{"formula": "AlGaO₃", "sg": "Cm", "case": "(001) in-plane biaxial strain of -1.6%", "xc": "vdW-DF-C09", "reciprocal of the direction-averaged inverse hole effective mass [mₑ]": 3.342}
{"formula": "AlGe", "sg": "Cmmm", "xc": "PBE", "density of states N(E) averaged over approximately EF ± 0.2 eV [states/eV per atom]": 0.438, "⟨vF⟩ [10⁵ m/s]": 13.85}
{"formula": "TaSiAs", "sg": "P4/nmm", "case": "+1% biaxial strain in the (001) plane", "xc": "PBEsol", "mean atomic volume [Å³ per atom]": 16.1, "observed": "unstrained TaSiAs (P4/nmm): volume = 16.03 Å³/atom (diffraction)"}
{"formula": "Cu₃Ni₃Sn₂", "sg": "Pmm2", "case": "(001) in-plane biaxial strain of +0.5%", "xc": "PBE", "a [angstrom]": 4.330, "b-axis length [angstrom]": 5.457, "c-axis lattice parameter [angstrom]": 4.650, "ρ_calc [g/cm^3]": 9.132, "mean nearest-neighbour distance [angstrom]": 2.613, "min. Cu–1NN distance [angstrom]": 2.552}